Relaxed structures from a DFT study of K on Hf's site in HfZrO4 (Cmmm)

They can include metastable forms and reference structures, such as a clean host or a free molecule. Learned potentials proposed many of the starting structures, and made any amorphous part.

A periodic cell (Hf11KO48Zr12, charge -2, net moment 1 μB), relaxed in HSE06 with forces of up to 0.22 eV/Å left:
72
Lattice="6.855 -6.8707 0 -6.855 -6.8707 0 0 0 -9.7154" pbc="T T T"
K -0.004 -13.541 -9.651
O -1.339 -10.374 -9.706
O -2.031 -6.88 -9.713
O 4.539 -6.893 -9.713
Zr -0.043 -10.115 -8.124
O -3.414 -9.013 -8.106
O 3.39 -9.013 -8.087
O 0.018 -8.125 -8.101
Zr -3.419 -6.901 -8.126
Zr 3.392 -6.9 -8.127
O -0.001 -5.522 -8.09
O -3.421 -4.782 -8.111
O 3.409 -4.778 -8.097
Zr -0.008 -3.398 -8.094
O -0.022 -1.463 -7.826
O 0.222 -12.155 -7.647
O 1.314 -10.329 -6.52
O -1.365 -10.206 -6.485
O -4.741 -6.913 -6.473
O -2.076 -6.868 -6.455
O 4.76 -6.857 -6.505
Hf -0.002 -6.818 -6.463
Hf -3.407 -3.481 -6.487
O -1.359 -3.537 -6.452
O 1.339 -3.521 -6.453
Hf 3.407 -3.458 -6.481
O 2.076 -6.861 -6.449
Hf 0.005 -0.123 -6.39
Zr -0.046 -10.348 -4.862
O -3.485 -8.995 -4.87
O 3.449 -8.997 -4.898
O 0.015 -8.208 -4.904
Zr -3.423 -6.895 -4.856
Zr 3.438 -6.884 -4.867
O -3.493 -4.784 -4.86
O 3.484 -4.778 -4.861
O -0.018 -12.408 -4.85
O -0.005 -5.553 -4.839
Zr -0.002 -3.469 -4.846
O 0.004 -1.383 -4.819
Hf 3.408 -10.309 -3.255
O -1.364 -10.195 -3.283
O 1.336 -10.193 -3.292
O -2.071 -6.9 -3.275
Hf 0.007 -6.923 -3.252
O 2.084 -6.891 -3.282
O -1.369 -3.499 -3.271
O 1.341 -3.507 -3.26
Hf -6.848 -6.876 -3.183
O -4.732 -6.895 -3.237
O 4.737 -6.903 -3.246
Hf 3.413 -3.442 -3.248
O -0.003 -12.215 -1.952
O -0.008 -1.448 -1.831
Zr 0.005 -10.298 -1.655
O -0.005 -5.539 -1.675
O -3.408 -9.01 -1.619
O 3.404 -9.004 -1.628
O -0.011 -8.172 -1.608
Zr -3.414 -6.891 -1.601
Zr 3.425 -6.891 -1.607
O -3.442 -4.767 -1.638
O 3.418 -4.773 -1.639
Zr -0.026 -3.381 -1.636
O 1.317 -10.299 -0.003
O -4.545 -6.909 -0.007
O 2.025 -6.877 -0.013
Hf -0.004 -6.766 -0.038
Hf -3.44 -3.456 -0.011
Hf 3.4 -3.469 -0.01
O -1.354 -3.444 -0.001
O 1.325 -3.45 -0.006

A periodic cell (Hf11KO48Zr12, net moment 1 μB), relaxed in HSE06 with forces of up to 0.11 eV/Å left:
72
Lattice="6.855 -6.8707 0 -6.855 -6.8707 0 0 0 -9.7154" pbc="T T T"
O -1.35 -10.339 -9.691
O -2.219 -6.875 -9.7
O 4.598 -6.822 -9.714
O -5.222 -5.803 -8.777
O 0.571 -12.385 -8.065
Zr -0.012 -10.125 -8.122
O 3.423 -8.962 -8.087
O -3.485 -8.923 -8.122
O -0.084 -8.159 -8.094
Zr 3.421 -6.851 -8.145
O -0.063 -5.589 -8.119
O -3.297 -4.741 -8.08
O 3.372 -4.737 -8.119
Zr -0.03 -3.481 -8.088
Zr -3.279 -6.848 -7.94
O -0.008 -1.547 -7.744
O -1.341 -10.374 -6.545
O 1.331 -10.261 -6.515
Hf 3.434 -10.276 -6.465
O -4.742 -6.92 -6.464
O 2.095 -6.873 -6.465
O 4.784 -6.787 -6.523
O 1.337 -3.593 -6.46
Hf 3.386 -3.447 -6.485
O -2.084 -6.856 -6.402
Hf 0.062 -6.819 -6.45
O -1.361 -3.562 -6.432
Hf -0.013 -0.145 -6.404
O 0.053 -12.416 -4.895
Zr -0.012 -10.346 -4.878
O -3.472 -8.972 -4.876
O 3.488 -8.961 -4.853
O -0.006 -8.228 -4.915
Zr -3.544 -6.859 -4.857
Zr 3.463 -6.848 -4.873
O -3.536 -4.765 -4.867
O 3.468 -4.753 -4.871
O 0.036 -1.378 -4.869
O 0.021 -5.59 -4.841
Zr -0.013 -3.485 -4.847
O -2.044 -6.882 -3.35
O -1.359 -10.265 -3.276
O 1.322 -10.222 -3.271
Hf 0.095 -6.964 -3.269
O 2.114 -6.895 -3.272
O 4.758 -6.815 -3.262
O -1.391 -3.623 -3.294
O 1.351 -3.606 -3.276
Hf 3.405 -3.43 -3.257
Hf -0.005 -13.702 -3.221
Hf 3.408 -10.303 -3.247
O -4.702 -6.865 -3.172
O -0.036 -1.59 -2.124
O 0.049 -12.331 -1.802
Zr -3.17 -6.852 -1.794
O -0.09 -5.615 -1.661
Zr -0.026 -3.482 -1.667
Zr -0.016 -10.384 -1.637
O 3.457 -8.982 -1.637
O -3.484 -8.914 -1.604
O -0.11 -8.206 -1.625
Zr 3.474 -6.852 -1.61
O -3.485 -4.797 -1.582
O 3.421 -4.734 -1.626
K 0.087 -0.456 -0.103
Hf 3.425 -10.265 -0.002
O 1.322 -10.183 -0.007
Hf -0.008 -6.862 -0.047
O 2.015 -6.878 -0.031
O -1.344 -3.404 -0.021
O 1.304 -3.405 -0.021
Hf 3.401 -3.433 -0.012

A periodic cell (Hf11KO48Zr12, charge +1), relaxed in DD-RSH-CAM with forces of up to 0.23 eV/Å left:
72
Lattice="6.855 -6.8707 0 -6.855 -6.8707 0 0 0 -9.7154" pbc="T T T"
O -1.358 -10.367 -9.683
O -2.239 -6.831 -9.676
O -4.918 -5.631 -8.619
Zr 3.474 -6.887 -8.155
Zr -0.017 -10.122 -8.119
O -3.454 -9.024 -8.113
O 3.439 -9.037 -8.105
O -0.131 -8.148 -8.109
O -0.039 -5.583 -8.108
O -3.789 -4.898 -8.146
O 3.366 -4.793 -8.122
Zr -0.046 -3.457 -8.101
O 0.776 -12.264 -7.934
Zr -3.183 -7.084 -7.905
O -0.026 -1.518 -7.793
O -1.346 -10.404 -6.553
O 1.306 -10.121 -6.475
O -4.684 -7.021 -6.487
O 2.136 -6.914 -6.479
Hf 0.108 -6.831 -6.451
O 4.799 -6.804 -6.522
O -1.433 -3.603 -6.49
O 1.311 -3.58 -6.468
Hf 3.368 -3.532 -6.469
Hf 3.365 -10.189 -6.394
O -2.048 -6.862 -6.383
Hf 0.031 -0.137 -6.42
O 0.08 -12.418 -4.907
Zr -0.04 -10.334 -4.873
O -3.46 -8.998 -4.897
O -0.014 -8.207 -4.895
Zr -3.535 -6.881 -4.854
Zr 3.474 -6.836 -4.867
O 0.04 -5.582 -4.855
O -3.566 -4.772 -4.899
Zr -0.047 -3.494 -4.864
O 0.032 -1.374 -4.883
O 3.48 -8.973 -4.845
O 3.443 -4.767 -4.845
O -1.384 -10.238 -3.281
O 1.304 -10.213 -3.276
O -2.048 -6.865 -3.348
Hf 0.106 -6.942 -3.262
O 2.131 -6.896 -3.273
O 4.761 -6.831 -3.274
O -1.406 -3.599 -3.302
Hf -3.481 -3.496 -3.257
O 1.311 -3.548 -3.285
Hf 3.379 -3.395 -3.259
Hf -0.004 -13.714 -3.222
O -4.678 -6.889 -3.169
O -0.062 -1.532 -2.016
O 0.035 -12.286 -1.869
Zr -3.15 -6.869 -1.786
O 3.435 -8.981 -1.688
O -0.073 -5.591 -1.657
O 3.41 -4.746 -1.652
Zr -0.051 -3.44 -1.667
Zr -0.052 -10.352 -1.646
O -3.468 -8.928 -1.581
O -0.126 -8.176 -1.619
Zr 3.497 -6.836 -1.624
O -3.499 -4.796 -1.594
Hf 3.396 -10.166 -0.111
K -6.629 -7.085 -0.062
O 1.306 -10.183 -0.022
O 2.046 -6.905 -0.033
O 4.627 -6.878 -0.018
Hf 0.034 -6.825 -0.046
O -1.401 -3.488 -0.002
Hf 3.388 -3.511 -0.028
O 1.29 -3.416 -0.027

A periodic cell (Hf11KO48Zr12, charge -1), relaxed in DD-RSH-CAM with forces of up to 0.15 eV/Å left:
72
Lattice="6.855 -6.8707 0 -6.855 -6.8707 0 0 0 -9.7154" pbc="T T T"
O -1.314 -10.34 -9.689
O -2.263 -6.874 -9.707
O 4.483 -6.776 -9.71
Hf -3.392 -3.404 -9.705
O -5.202 -6.114 -8.773
O 0.549 -12.442 -8.067
Zr 0.073 -10.234 -8.117
O -3.47 -8.922 -8.114
O 3.409 -8.944 -8.093
O -0.032 -8.218 -8.099
Zr 3.339 -6.838 -8.138
O -0.061 -5.611 -8.114
O -3.23 -4.677 -8.062
O 3.37 -4.721 -8.109
Zr 0.009 -3.49 -8.084
Zr -3.428 -6.784 -7.996
O -0.005 -1.576 -7.731
O -1.305 -10.384 -6.557
Hf -3.436 -10.287 -6.494
O 1.359 -10.236 -6.472
Hf 0.004 -6.857 -6.457
O -2.126 -6.835 -6.457
O 4.75 -6.802 -6.545
Hf -3.383 -3.394 -6.464
Hf -0.01 -0.101 -6.467
O -4.754 -6.916 -6.379
O 2.064 -6.862 -6.433
O 1.365 -3.583 -6.447
O -1.326 -3.542 -6.424
O 0.002 -12.413 -4.903
Zr 0.001 -10.349 -4.875
O -3.429 -8.968 -4.867
O -0.049 -8.223 -4.891
Zr -3.479 -6.845 -4.876
Zr 3.478 -6.835 -4.879
O -0.018 -5.593 -4.857
O -3.483 -4.745 -4.86
O 3.495 -4.744 -4.874
Zr 0.005 -3.456 -4.854
O 0.005 -1.364 -4.895
O 3.508 -8.943 -4.844
Hf -3.425 -10.301 -3.257
O -1.34 -10.267 -3.268
O 1.341 -10.229 -3.28
O -2.067 -6.869 -3.279
Hf 0.071 -6.929 -3.262
O 2.093 -6.872 -3.295
O -1.358 -3.585 -3.282
O 1.373 -3.609 -3.294
Hf -0.011 -13.722 -3.25
Hf 3.436 -10.28 -3.244
O -4.708 -6.848 -3.218
O 4.735 -6.833 -3.236
O 0.044 -1.583 -2.109
O 0.041 -12.32 -1.86
Zr -3.258 -6.838 -1.781
Zr 0.022 -3.476 -1.665
Zr 0.007 -10.394 -1.642
O 3.456 -8.966 -1.629
O -3.473 -8.92 -1.609
O -0.082 -8.21 -1.636
Zr 3.404 -6.841 -1.608
O -0.073 -5.613 -1.639
O -3.451 -4.771 -1.596
O 3.417 -4.72 -1.626
K -0.104 -0.408 -0.087
Hf -3.417 -10.284 -0.001
O 1.363 -10.25 -0.017
Hf -0.062 -6.905 -0.034
O 1.958 -6.881 -0.03
O -1.302 -3.382 -0.03
O 1.333 -3.42 -0.014

A periodic cell (Hf11KO48Zr12, charge -3), relaxed in DD-RSH-CAM with forces of up to 0.18 eV/Å left:
72
Lattice="6.855 -6.8707 0 -6.855 -6.8707 0 0 0 -9.7154" pbc="T T T"
Hf -0.003 -6.863 -9.714
O 4.514 -6.876 -9.713
Zr -0.004 -10.314 -8.078
O -3.418 -8.996 -8.092
O 3.417 -8.995 -8.095
O -0.006 -8.181 -8.09
Zr -3.414 -6.876 -8.118
Zr 3.399 -6.876 -8.115
O 0.003 -5.556 -8.086
O -3.432 -4.755 -8.096
O 3.413 -4.755 -8.094
Zr -0.006 -3.417 -8.082
O 0.011 -12.229 -7.766
O -0.003 -1.5 -7.784
O -4.727 -6.878 -6.481
Hf -0.005 -6.872 -6.474
O 4.722 -6.872 -6.485
Hf 6.85 -6.871 -6.488
Hf -3.432 -3.44 -6.476
Hf 3.426 -3.441 -6.472
O -1.357 -10.21 -6.449
O 1.352 -10.2 -6.445
O -2.084 -6.87 -6.447
O 2.074 -6.876 -6.444
O -1.355 -3.533 -6.449
O 1.349 -3.529 -6.447
O -0.002 -12.387 -4.859
Zr -0.006 -10.317 -4.862
O -3.487 -8.982 -4.86
O 3.484 -8.985 -4.858
O -0.007 -8.19 -4.86
Zr -3.431 -6.876 -4.861
Zr 3.429 -6.876 -4.864
O -0.002 -5.55 -4.861
O -3.491 -4.764 -4.859
O 3.478 -4.767 -4.859
Zr -0.006 -3.427 -4.857
O -0.005 -1.357 -4.859
O -1.354 -10.207 -3.271
O 1.349 -10.199 -3.273
O -2.085 -6.871 -3.271
O 2.078 -6.876 -3.274
O -1.358 -3.536 -3.269
O 1.351 -3.53 -3.269
O -4.727 -6.878 -3.237
Hf -0.004 -6.872 -3.249
O 4.719 -6.872 -3.238
Hf -3.432 -3.44 -3.241
Hf 3.428 -3.439 -3.246
Hf -0.002 -0.002 -3.229
O 0.004 -12.228 -1.954
O -0.011 -1.501 -1.934
Zr -0.003 -10.314 -1.637
O -3.416 -8.996 -1.626
O 3.418 -8.993 -1.625
O -0.008 -8.178 -1.629
Zr -3.41 -6.876 -1.599
Zr 3.406 -6.877 -1.6
O 0.001 -5.559 -1.632
O -3.433 -4.758 -1.623
O 3.416 -4.755 -1.625
Zr -0.006 -3.417 -1.639
K -0.006 -13.71 -0.002
O -1.337 -10.32 0.001
O 1.33 -10.311 -0.001
O -4.526 -6.903 -0.001
O -2.033 -6.86 -0.001
O 2.028 -6.875 -0.002
Hf -3.432 -3.439 -0.004
O -1.34 -3.436 -0.002
O 1.332 -3.43 -0.004
Hf 3.423 -3.438 -0.002

A periodic cell (Hf11KO48Zr12, charge -2, net moment 1 μB), relaxed in DD-RSH-CAM with forces of up to 0.14 eV/Å left:
72
Lattice="6.855 -6.8707 0 -6.855 -6.8707 0 0 0 -9.7154" pbc="T T T"
K -0.004 -13.581 -9.663
O -1.329 -10.36 -9.692
O -2.033 -6.874 -9.712
O 4.518 -6.89 -9.713
Zr -0.023 -10.098 -8.114
O -3.411 -9.008 -8.102
O 3.39 -9.009 -8.09
O 0.012 -8.118 -8.101
Zr -3.416 -6.893 -8.119
Zr 3.387 -6.896 -8.122
O -0.003 -5.53 -8.086
O -3.421 -4.776 -8.109
O 3.409 -4.773 -8.096
Zr -0.012 -3.41 -8.093
O -0.021 -1.479 -7.816
O 0.195 -12.183 -7.679
O 1.313 -10.313 -6.518
O -1.355 -10.212 -6.492
O -4.745 -6.907 -6.473
O -2.079 -6.867 -6.45
O 4.754 -6.871 -6.501
Hf -0.005 -6.818 -6.456
Hf -3.428 -3.475 -6.485
O 1.336 -3.519 -6.451
Hf 3.413 -3.456 -6.482
O 2.076 -6.862 -6.444
O -1.361 -3.529 -6.45
Hf 0 -0.146 -6.38
O -0.015 -12.416 -4.863
Zr -0.026 -10.353 -4.878
O -3.479 -8.994 -4.87
O 3.453 -8.994 -4.889
O 0.007 -8.204 -4.899
Zr -3.427 -6.89 -4.857
Zr 3.433 -6.882 -4.862
O -3.487 -4.777 -4.858
O 3.478 -4.774 -4.863
O -0.005 -5.556 -4.838
Zr -0.006 -3.48 -4.845
O 0.001 -1.389 -4.818
Hf 3.411 -10.31 -3.253
O -1.351 -10.206 -3.291
O 1.333 -10.201 -3.289
O -2.077 -6.898 -3.28
O 2.081 -6.89 -3.284
O -1.361 -3.5 -3.268
O 1.342 -3.506 -3.266
Hf 0.004 -13.735 -3.189
O -4.729 -6.892 -3.236
Hf 0.002 -6.923 -3.249
O 4.729 -6.895 -3.242
Hf 3.421 -3.442 -3.249
O -0.002 -12.215 -1.949
O -0.006 -1.457 -1.859
Zr 0.001 -10.299 -1.652
O -0.005 -5.541 -1.675
O -3.404 -9.01 -1.621
O 3.404 -9.003 -1.627
O -0.011 -8.169 -1.608
Zr -3.408 -6.889 -1.606
Zr 3.415 -6.887 -1.61
O -3.439 -4.764 -1.635
O 3.421 -4.767 -1.636
Zr -0.018 -3.382 -1.637
O 1.316 -10.293 -0.001
O -4.525 -6.908 -0.008
O 2.026 -6.87 -0.009
Hf -0.004 -6.76 -0.043
Hf -3.438 -3.455 -0.009
Hf 3.405 -3.464 -0.006
O -1.348 -3.443 -0.004
O 1.326 -3.448 -0.002

A periodic cell (Hf11KO48Zr12, net moment 1 μB), relaxed in DD-RSH-CAM with forces of up to 0.13 eV/Å left:
72
Lattice="6.855 -6.8707 0 -6.855 -6.8707 0 0 0 -9.7154" pbc="T T T"
O -1.336 -10.33 -9.693
O -2.239 -6.873 -9.703
O -5.282 -5.806 -8.745
Zr 0.001 -10.116 -8.122
O 3.423 -8.968 -8.091
O -3.477 -8.928 -8.119
O -0.077 -8.153 -8.099
Zr 3.403 -6.855 -8.141
O -0.061 -5.588 -8.114
O -3.32 -4.748 -8.084
O 3.383 -4.738 -8.117
Zr -0.015 -3.476 -8.089
O 0.537 -12.381 -8.034
Zr -3.281 -6.85 -7.937
O 0.017 -1.545 -7.75
O -1.329 -10.362 -6.547
O 1.332 -10.251 -6.509
Hf 3.441 -10.283 -6.472
O -4.734 -6.92 -6.454
O 2.096 -6.872 -6.458
Hf 0.064 -6.824 -6.451
O 4.776 -6.807 -6.527
O 1.342 -3.589 -6.458
Hf 3.394 -3.453 -6.486
O -2.087 -6.862 -6.415
O -1.351 -3.554 -6.44
Hf -0.014 -0.157 -6.4
O 0.041 -12.423 -4.896
Zr -0.004 -10.347 -4.881
O -3.462 -8.977 -4.876
O 3.487 -8.968 -4.858
O -0.009 -8.222 -4.911
Zr -3.535 -6.864 -4.855
Zr 3.47 -6.855 -4.872
O -3.517 -4.767 -4.87
O 3.48 -4.757 -4.873
Zr -0.011 -3.49 -4.851
O 0.03 -1.38 -4.862
O 0.012 -5.591 -4.847
O -1.349 -10.261 -3.279
Hf 3.415 -10.303 -3.252
O 1.326 -10.227 -3.277
Hf 0.091 -6.957 -3.268
O -2.049 -6.882 -3.338
O 2.112 -6.892 -3.281
O 4.747 -6.83 -3.253
O -1.377 -3.604 -3.291
O 1.353 -3.601 -3.282
Hf 3.413 -3.438 -3.26
Hf -0.008 -13.707 -3.217
O -4.695 -6.863 -3.184
O -0.003 -1.578 -2.099
O 0.048 -12.319 -1.821
Zr -3.18 -6.857 -1.796
O -0.083 -5.61 -1.661
Zr -0.012 -3.471 -1.67
Zr -0.007 -10.377 -1.642
O 3.445 -8.987 -1.638
O -3.469 -8.922 -1.61
O -0.1 -8.197 -1.626
Zr 3.445 -6.855 -1.614
O -3.473 -4.797 -1.59
O 3.421 -4.734 -1.628
K 0.014 -0.418 -0.095
Hf 3.438 -10.27 -0.003
O 1.326 -10.2 -0.007
Hf -0.016 -6.85 -0.048
O 2 -6.874 -0.027
O 4.552 -6.828 -0.002
O -1.331 -3.407 -0.021
O 1.313 -3.416 -0.021
Hf 3.413 -3.435 -0.013

A periodic cell (Hf11KO48Zr12, charge -1), relaxed in r2SCAN with forces of up to 0.57 eV/Å left:
72
Lattice="6.855 -6.8707 0 -6.855 -6.8707 0 0 0 -9.7154" pbc="T T T"
Hf -3.42 -10.287 -9.713
O -1.334 -10.348 -9.687
Hf 3.464 -10.258 -9.699
O -2.223 -6.884 -9.714
O 4.534 -6.751 -9.704
O -5.175 -6.112 -8.799
O 0.553 -12.441 -8.096
Zr 0.063 -10.246 -8.111
O -3.469 -8.928 -8.116
O 3.415 -8.939 -8.083
O -0.036 -8.214 -8.092
Zr 3.341 -6.827 -8.142
O -0.069 -5.616 -8.121
O -3.216 -4.663 -8.069
O 3.36 -4.711 -8.105
Zr 0.002 -3.494 -8.081
Zr -3.421 -6.784 -8.01
O -0.003 -1.558 -7.727
O -1.327 -10.401 -6.555
Hf -3.439 -10.28 -6.49
Hf 3.468 -10.263 -6.462
O 1.37 -10.232 -6.462
Hf -0.002 -6.852 -6.457
O -2.106 -6.835 -6.454
O 4.761 -6.769 -6.548
Hf -0.023 -0.085 -6.47
O -4.781 -6.908 -6.391
O 2.048 -6.864 -6.433
O 1.373 -3.591 -6.444
O -1.342 -3.545 -6.419
O 0.004 -12.411 -4.907
Zr -0.005 -10.342 -4.865
O -3.43 -8.966 -4.867
O -0.069 -8.221 -4.895
Zr -3.484 -6.838 -4.884
Zr 3.473 -6.83 -4.878
O -0.029 -5.597 -4.851
O -3.496 -4.734 -4.859
O 3.502 -4.73 -4.868
O -0.002 -1.354 -4.904
O 3.519 -8.946 -4.841
Zr 0.001 -3.456 -4.847
Hf -0.008 -13.723 -3.26
Hf -3.426 -10.292 -3.253
O -1.355 -10.261 -3.25
O 1.356 -10.218 -3.272
O -2.056 -6.872 -3.285
Hf 0.065 -6.94 -3.261
O 2.081 -6.874 -3.289
O -1.378 -3.613 -3.272
O 1.39 -3.635 -3.291
Hf 3.435 -10.279 -3.24
O -4.735 -6.841 -3.222
O 4.755 -6.825 -3.241
O 0.051 -1.598 -2.155
O 0.052 -12.354 -1.833
Zr -3.274 -6.832 -1.778
Zr 0.024 -3.498 -1.663
Zr 0.011 -10.403 -1.628
O 3.467 -8.964 -1.63
O -3.499 -8.919 -1.598
O -0.088 -8.223 -1.635
Zr 3.423 -6.834 -1.607
O -0.082 -5.629 -1.64
O -3.467 -4.759 -1.58
O 3.423 -4.711 -1.626
K -0.064 -0.465 -0.114
O 1.377 -10.248 -0.01
Hf -0.067 -6.917 -0.033
O 1.955 -6.882 -0.038
O -1.313 -3.361 -0.033
O 1.341 -3.426 -0.008

A periodic cell (Hf11KO48Zr12, charge +1, net moment 2 μB), relaxed in DD-RSH-CAM with forces of up to 0.10 eV/Å left:
72
Lattice="6.855 -6.8707 0 -6.855 -6.8707 0 0 0 -9.7154" pbc="T T T"
O -1.342 -10.325 -9.689
O 1.317 -10.199 -9.714
O -2.224 -6.88 -9.703
O -5.285 -5.861 -8.801
O 0.537 -12.42 -8.092
Zr -0.011 -10.137 -8.112
O 3.418 -8.963 -8.082
O -3.488 -8.923 -8.11
O -0.066 -8.165 -8.061
Zr 3.411 -6.848 -8.134
O -0.068 -5.596 -8.129
O -3.32 -4.739 -8.091
O 3.374 -4.731 -8.107
Zr -0.015 -3.484 -8.068
Zr -3.283 -6.842 -7.942
O 0.023 -1.544 -7.783
O -1.339 -10.362 -6.539
O 1.323 -10.271 -6.512
Hf 3.429 -10.286 -6.468
O -4.73 -6.901 -6.455
O 4.786 -6.804 -6.52
Hf 3.382 -3.448 -6.475
O 2.101 -6.853 -6.442
O -2.079 -6.841 -6.418
Hf 0.069 -6.776 -6.442
O 1.32 -3.587 -6.438
O -1.35 -3.54 -6.426
Hf -0.005 -0.168 -6.434
O 0.042 -12.396 -4.925
Zr -0.012 -10.3 -4.892
O -3.464 -8.967 -4.87
O 3.487 -8.962 -4.853
O -0.008 -8.213 -4.926
Zr -3.515 -6.852 -4.862
Zr 3.477 -6.851 -4.865
O -3.507 -4.757 -4.859
O 0.025 -1.35 -4.856
O 0.025 -5.575 -4.806
O 3.452 -4.746 -4.842
Zr -0.039 -3.462 -4.832
Hf 0.003 -13.568 -3.302
O -1.35 -10.262 -3.275
O 1.313 -10.23 -3.277
Hf 0.094 -7.002 -3.28
O -2.045 -6.888 -3.319
O 2.113 -6.897 -3.277
Hf -3.428 -10.279 -3.247
Hf 3.404 -10.293 -3.244
O -4.702 -6.834 -3.198
O 4.782 -6.845 -3.226
O -1.374 -3.591 -3.242
O 1.315 -3.487 -3.218
O 0.186 -1.624 -2.188
O 0.042 -12.329 -1.805
Zr -3.194 -6.844 -1.787
Zr -0.01 -10.374 -1.629
O 3.444 -8.972 -1.634
O -3.474 -8.906 -1.595
O -0.089 -8.221 -1.625
Zr 3.432 -6.838 -1.598
O -0.074 -5.66 -1.645
O -3.467 -4.786 -1.581
O 3.395 -4.72 -1.632
Zr -0.028 -3.664 -1.622
K -0.001 -0.514 -0.17
Hf 3.418 -10.257 0.001
Hf -0.016 -6.933 -0.012
O 1.998 -6.883 -0.018
O 4.558 -6.82 0
O -1.324 -3.366 -0.041
O 1.298 -3.447 -0.019
Hf 3.408 -3.426 0
